B2 ScPt [#221]
functional: LAK
volume: 18.3 Å³ per atom
measured: volume 17.45 Å³/atom (diffraction)